Calculated properties

Formula & Symmetry & System & Method & Remark & Result & measured \\
\hline
PtCuAl$_2$ & P4mm & - & revTPSS & - & N(E) within ~0.2 eV of E$_F$ 0.327 states/eV per atom; average v$_F$ 8.025 10⁵ m/s & - \\
Li$_2$Cd$_2$NAs & R3m & at 5 GPa & DFT-PBEsol & - & N(E) within ~0.2 eV of E$_F$ 0.094 states/eV per atom & - \\
cubic NdRh₃C & Pm-3m & -0.75% biaxial strain in the (001) plane & DFT-PBE & - & calculated band gap 0.0 eV & - \\
Ba$_2$CaTi$_3$O$_9$ & P4/mmm & - & SevenNet-0 (machine-learned potential) & - & cell volume per atom 13 Å3/atom & - \\
cerussite (PbCO3) & Pnma & +1% biaxial strain in the (001) plane & DFT-PBE & - & cell volume per atom 14 Å3/atom & unstrained PbCO3 (Pnma): volume = 13.54 Å³/atom (diffraction) \\
perovskite potassium cobalt fluoride & Pm-3m & - & DFT-PBEsol & - & largest local magnetic moment (spin contribution) 2.539 Bohr magnetons & ordered moment = 3.33 μB (powder, for Co, neutron diffraction) \\
La$_6$CdInC$_2$ & P4/mmm & - & MACE-MPA-0 (machine-learned potential) & - & lowest ω$_{opt}$(Γ) (< 0 if imaginary) -117.8 cm-1 & - \\
CdZnP2S6 & C2 & -2% biaxial strain in the (001) plane & HSE06@PBE & - & calculated band gap 3.2 eV & - \\
Y$_2$ScAlN$_4$ & P2/m & at 4 GPa & SevenNet-l3i5 (machine-learned potential) & - & cell volume per atom 12 Å3/atom & - \\
ZrSi$_3$O$_8$ & C222 & - & SevenNet-l3i5+D3(BJ) (machine-learned potential) & - & cell volume per atom 10 Å3/atom & - \\
BaSrZr2O6 & P4/mmm & +0.8% uniaxial strain along [001] & DFT-r2SCAN & - & strain energy per atom 0.767 meV per atom; axial stress under uniaxial loading (tensile positive) 2.306 GPa & - \\
rhombohedral Bi₂SSeTe & R3m & -1% biaxial strain in the (0001) plane & PBE+D3(BJ) & - & ε$_⊥$ (normal to the (0001) plane) 1.098 % & - \\
HfZrTi$_2$O$_8$ & C2/m & +0.5% (100) biaxial strain & DFT-PBEsol & - & cell volume per atom 11 Å3/atom & - \\
HfZr2N3 & P-3m1 & - & PET-MAD-S 1.6 (machine-learned potential) & - & elastic tensor component C$_{44}$ 170.4 GPa; Poisson's ratio ν$_H$ in the Hill approximation 0.243; aggregate compressional wave velocity V$_P$ 6.448 km/s; polycrystalline transverse sound velocity 3.756 km/s; Debye temperature from elastic constants 541.9 K & - \\
SnSi$_4$ & Cm & +1.2% (001) biaxial strain & DFT-PBEsol & - & strain energy per atom 3.331 meV per atom; average in-plane stress (σ$_{xx}$ + σ$_{yy}$)/2 (tensile > 0) 1.964 GPa & - \\
gamma-iron & - & - & DFT-PBE & not the ground state & bulk modulus K 210 GPa & bulk modulus = 127 GPa (fcc, zero-pressure value from linear pressure fit, synchrotron X-ray diffraction) \\
Rb$_2$Mg$_2$SbBi & P4mm & - & GW (G₀W₀@PBE) & - & calculated lowest direct bandgap 1.012 eV & - \\
TiMoS$_3$Se & P3m1 & -0.75% (0001) biaxial strain & rev-vdW-DF2 & - & N(E) within ~0.4 eV of E$_F$ 0.299 states/eV per atom; strain energy per atom 1.708 meV per atom; average in-plane stress (σ$_{xx}$ + σ$_{yy}$)/2 (tensile > 0) -1.679 GPa & - \\
SnGeO4 & Cmmm & +1.5% uniaxial strain along [010] & rigid-ion Morse (force field) & - & lowest ω$_{opt}$(Γ) (< 0 if imaginary) 158.0 cm-1 & - \\
C15 HfZn$_2$ & - & - & DFT-PBE & - & cell volume per atom 17 Å3/atom & volume = 16.34 Å³/atom (diffraction) \\
ScAl$_3$O$_6$ & R3 & - & SevenNet-0 (machine-learned potential) & without LO-TO splitting & highest phonon wavenumber at q = 0 (without LO–TO splitting) 696 cm-1 & - \\
MoSnS4 & P-6m2 & - & DFT-r2SCAN & doubtful: it includes the strain energy of another functional's geometry & formation energy -0.5 eV/atom & - \\
NbW$_2$O$_8$ & Cmmm & - & DFT-PBE & - & formation energy -2.3 eV/atom & - \\
InAlAsSb & Pmm2 & under uniaxial strain of +2.4% in the [001] direction & DFT-PBEsol & without LO-TO splitting & highest phonon wavenumber at q = 0 (without LO–TO splitting) 324 cm-1 & - \\